With r2SCAN+U+rVV10, we obtain for orthorhombic Ni₄Nb₂O₉ [Pbcn, #60] a heat of formation of -2.1 eV per atom. With HSE, we obtain for CdZn₄Se₅ [I-4m2, #119] a calculated minimum direct band gap of 2.11 eV. Measurements on Cd0.2Zn0.8Se (alloy, zincblende, F-43m) find a band gap of 2.37 eV (film, 300 K, spectroscopic ellipsometry).